Simulation summary

Sc4IrPt2Zn (R-3m, No. 166), neutral scandium vacancy (8-fold site), 32 atoms/cell
functional: EV93
density of states within about 0.4 eV of the Fermi energy: 0.514 states/eV per atom

Ni3C (R-3c), Cl substituting for C, 12.5% Cl
functional: DFT-PBEsol
density of states within about 0.4 eV of the Fermi energy: 0.636 states/eV per atom

SrW4O12 (Im-3m, No. 229), neutral oxygen vacancy, 34 atoms/cell
functional: DFT (LDA)
remark: doubtful
density of states within about 0.4 eV of the Fermi energy: 0.225 states/eV per atom

Mg2Sc6C (Fm-3m, No. 225), nitrogen at the carbon position, sublattice concentration 1/4
functional: DFT-PBEsol
density of states within about 0.4 eV of the Fermi energy: 1.156 states/eV per atom

Hf2TiTe6 (P-3m1), I substituting for Te (site 1 of 3), 1 in 24
functional: rVV10
density of states within about 0.4 eV of the Fermi energy: 0.440 states/eV per atom

Fe3Sn (P6_3/mmc, No. 194)
functional: MS1
density of states within about 0.4 eV of the Fermi energy: 0.573 states/eV per atom
spin polarization around the Fermi energy: -11.04 %
largest atomic spin magnetic moment: 2.418 μ_B
measured: ordered moment = 2.27 μB (single crystal, for Fe, 2 K, SQUID saturation magnetisation per Fe)

Ta2RuCo5 (Cmmm, No. 65)
functional: r2SCAN+rVV10
density of states within about 0.4 eV of the Fermi energy: 0.908 states/eV per atom

Hf5Ti2C7 (C2/m), neutral C vacancy (site 4 of 4), 42-atom cell
functional: DFT-HSE06
density of states within about 0.4 eV of the Fermi energy: 0.118 states/eV per atom

HfNbRh6 (P-6m2, No. 187), ruthenium at the rhodium position (site 2 of 2), sublattice concentration 1/18
functional: DFT (LDA)
density of states within about 0.4 eV of the Fermi energy: 0.875 states/eV per atom

Y4PdAg2Ga (R-3m)
functional: DFT-PBEsol
density of states within about 0.4 eV of the Fermi energy: 0.684 states/eV per atom

ZrPd4Al3 (R-3m), Hf substituting for Zr, 1 in 4
functional: TM
density of states within about 0.4 eV of the Fermi energy: 0.516 states/eV per atom

Ga3BP2Sb2 (Cm, No. 8)
functional: DFT-PBEsol
density of states within about 0.4 eV of the Fermi energy: 0.110 states/eV per atom

In4N2PSb (P1, No. 1)
functional: DFT-r2SCAN
density of states within about 0.4 eV of the Fermi energy: 0.177 states/eV per atom

LaPd2Al2 (P4/nmm, No. 129)
functional: BEEF-vdW
density of states within about 0.4 eV of the Fermi energy: 0.726 states/eV per atom

Pt4SSe4Te3 (P1, No. 1), antimony at the platinum position (next to 1 S, 1 Se and 4 Te), sublattice concentration 1/8
functional: DFT-HSE06
density of states within about 0.4 eV of the Fermi energy: 0.198 states/eV per atom

Co3Pd2 (P3m1, No. 156), iron at the cobalt position (site 6 of 6), 5.56% Fe substitution
functional: DFT-r2SCAN
density of states within about 0.4 eV of the Fermi energy: 0.756 states/eV per atom
spin polarization around the Fermi energy: -65.26 %
total spin moment per cell: 39.39 μ_B
largest atomic spin magnetic moment: 3.337 μ_B

InB4Sb5 (Cm, No. 8)
functional: r2SCAN+SOC
density of states within about 0.4 eV of the Fermi energy: 0.088 states/eV per atom

NbGe2 (P3212), Mo substituting for Nb, 1 in 9
functional: DFT-PBEsol
density of states within about 0.4 eV of the Fermi energy: 0.360 states/eV per atom

NbFe8Al3 (P3m1, No. 156), neutral niobium-on-aluminum antisite defect (next to 3 Al, 12 Fe and 1 Nb), 36 atoms/cell
functional: DFT-PBEsol
density of states within about 0.4 eV of the Fermi energy: 1.015 states/eV per atom
spin polarization around the Fermi energy: -0.07 %
total spin moment per cell: 29.08 μ_B
largest atomic spin magnetic moment: 1.634 μ_B

Sc8C2O (C2/m, No. 12), neutral hydrogen interstitial, 33 atoms/cell
functional: DFT-HSE06
density of states within about 0.4 eV of the Fermi energy: 0.760 states/eV per atom

Nb3S4 (P6_3/m, No. 176), nickel at the niobium position, sublattice concentration 1/12
functional: HISS
density of states within about 0.4 eV of the Fermi energy: 0.240 states/eV per atom

Hf5MoCu2 (Fmmm)
functional: DFT-r2SCAN
density of states within about 0.4 eV of the Fermi energy: 0.933 states/eV per atom

Sr2AuIn7 (P4mm), neutral N interstitial, 30-atom cell
functional: r2SCAN+rVV10
density of states within about 0.4 eV of the Fermi energy: 0.310 states/eV per atom

SnGe (Cm, No. 8)
functional: DFT-HSE06
density of states within about 0.4 eV of the Fermi energy: 0.050 states/eV per atom